DFT results

DFT (PBEsol) run on C1 Lu1 Ru3 in Pm-3m, no. 221 finished: volume per atom = 14 A^3/atom
DFT (PBEsol) run on Ti8C5 in R-3m, at 16 GPa finished: density of states within about 0.4 eV of the Fermi energy = 0.472 states/eV per atom
HSE06@PBE run on La1 Lu1 O3 in P3m1, no. 156 finished: calculated E_gap = 6.0 eV; vs experiment: La1 Lu1 O3 (Pnma): optical gap 5.6 eV (at an unstated temperature, on a single crystal)
DFT (PBEsol) run on MgZnCl4, sheet finished: mean in-plane stiffness (2D Young's modulus) = 38.60 N/m